DFT results

When rhombohedral lanthanum iron zinc oxide (La<sub>2</sub>FeZnO<sub>6</sub>) in R-3, #148 (at a pressure of 15 GPa) is calculated with PBEsol, the volume is 10.6 Å³ per atom.

When orthorhombic Ga<sub>3</sub>BAs<sub>2</sub>Sb<sub>2</sub> in Pmm2, #25 is calculated with PBEsol, the shear modulus (Hill average) is 38.61 GPa, the Young's modulus (Hill average) is 97.42 GPa, the Poisson's ratio (Hill average) is 0.262, the Vickers hardness (empirical estimate) is 5.830 GPa, the longitudinal speed of sound in a polycrystal is 4.638 km/s and the transverse speed of sound in a polycrystal is 2.635 km/s.

We ran HSE06 on MgHgZn2Se4 in P-4m2 (-3% biaxial strain in the (001) plane) and found that its lattice constant a is 4.026 Å, its lattice constant c is 12.26 Å, its density is 5.615 g/cm³, its mean distance to the nearest neighbour is 2.497 Å, its shortest distance from Mg to its first shell of neighbours is 2.553 Å and its longest distance from Mg to its first shell of neighbours is 2.553 Å.

When triclinic As<sub>4</sub>S<sub>3</sub>O in P1, #1 (biaxially strained by -1.5% in the (001) plane) is calculated with HSE06+D3(BJ), the computed smallest direct gap is 1.447 eV, the energy relative to the unstrained cell is 2.815 meV/atom and the mean in-plane stress, positive in tension is -1.476 GPa.

When 1:2 ordered perovskite Ba<sub>3</sub>CaTa<sub>2</sub>O<sub>9</sub> (applied [1-100]–[11-20] shear of +1.5%) is calculated with r2SCAN, the mean distance to the nearest neighbour is 2.176 Å, the shortest distance from Ca to its first shell of neighbours is 2.256 Å and the longest distance from Ca to its first shell of neighbours is 2.282 Å.

When orthorhombic ordered Mg<sub>0.75</sub>Cd<sub>0.25</sub>O in Cmmm, #65 is calculated with BEEF-vdW, the lowest optical phonon at the zone centre (negative if imaginary) is 146.8 cm⁻¹.

We ran PBEsol on tetragonal Pt<sub>4</sub>Ag<sub>3</sub> intermetallic in I4/mmm, #139 and found that its energy of formation is 0.02 eV per atom.

We ran PBEsol on tetragonal AlB<sub>3</sub>N<sub>4</sub> in P-4m2, #115 and found that its volume is 6.9 Å³ per atom.

When hexagonal tin cadmium selenide (SnCdSe<sub>2</sub>) in P6<sub>3</sub>mc, #186 (keeping the SnZnSe<sub>2</sub> lattice) is calculated with rev-vdW-DF2 (remark: without LO-TO splitting), the top optical phonon is 216 cm⁻¹.

We ran PBEsol on MgRh2CuB in P4/mmm and found that its volume is 12.9 Å³ per atom.

When beta-MgAgSb in P4/nmm, #129 (+2.25% equibiaxial strain in (100), other strain components zero) is calculated with CHGNet 0.3.0 (machine-learned potential) (remark: without LO-TO splitting), the top optical phonon is 102 cm⁻¹.

We ran PET-OMat-S (machine-learned potential) on rhombohedral scandium arsenide (Sc<sub>3</sub>As<sub>2</sub>) in R-3m, #166 and found that its energy of formation is -0.99 eV per atom.

When triclinic SbTeS<sub>2</sub> in P1, #1 is calculated with optB86b-vdW, the computed smallest direct gap is 0.356 eV.

In the lab, unstrained Fe3Ga (Pm-3m) shows a volume of 12.45 Å³/atom (diffraction). We ran HSE06 on D019 Fe3Ga in P63/mmc (+0.8% uniaxial strain along [0001]) (remark: doubtful) and found that its volume is 13.1 Å³ per atom.

We ran r2SCAN+SOC on tetragonal TiRhPtIn intermetallic in I-4m2, #119 and found that its energy of formation is -0.79 eV per atom.

When rhombohedral MgZn<sub>3</sub>S<sub>2</sub>Se<sub>2</sub> in R3m, #160 (+0.5% uniaxial deformation along [0001]) is calculated with r2SCAN, the mean transverse strain is -0.125 %.

When trigonal scandium nitride (Sc<sub>2</sub>N) in P-3m1, #164 is calculated with PBEsol (remark: without LO-TO splitting), the top optical phonon is 471 cm⁻¹.

We ran HSE06 on orthorhombic sodium palladium sulfide (Na<sub>2</sub>PdS<sub>2</sub>) in Cmc2<sub>1</sub>, #36 and found that its mean electron mass is 0.65 electron masses.

We ran LDA on orthorhombic Ca<sub>2</sub>PdNiZn intermetallic in Imm2, #44 (biaxially strained by +3% in the (001) plane) and found that its density of states within about 0.2 eV of the Fermi level is 0.478 states/eV per atom, its energy relative to the unstrained cell is 10.94 meV/atom and its mean in-plane stress, positive in tension is 3.179 GPa.

We ran AM05 on TiTa2Ge2Si4 in C222 (remark: doubtful: it includes the strain energy of another functional's geometry) and found that its energy of formation is -0.57 eV per atom.

When CuAg2Pd in I4/mmm is calculated with PET-MAD-S 1.6 (machine-learned potential), the shear modulus (Hill average) is 48.81 GPa, the Young's modulus (Hill average) is 128.5 GPa, the elastic constant C11 is 150.9 GPa, the elastic constant C12 is 100.7 GPa, the elastic constant C13 is 98.68 GPa and the elastic constant C33 is 155.0 GPa.

We ran r2SCAN+rVV10 on monoclinic Hf<sub>2</sub>TaVS<sub>4</sub>Se<sub>4</sub> in C2/m, #12 and found that its density of states within about 0.4 eV of the Fermi level is 0.243 states/eV per atom, its spin polarisation near the Fermi level is 71.92 % and its largest spin moment on one atom is 1.796 μB.

When rhombohedral ordered Rb<sub>0.8</sub>K<sub>0.2</sub>H in R-3m, #166 (biaxially strained by -2% in the (0001) plane) is calculated with AM05, the computed smallest direct gap is 2.893 eV.

We ran PET-MAD-S 1.6 (machine-learned potential) on hexagonal CaPt<sub>2</sub>Zn<sub>3</sub> intermetallic in P6/mmm, #191 and found that its volume is 17.4 Å³ per atom.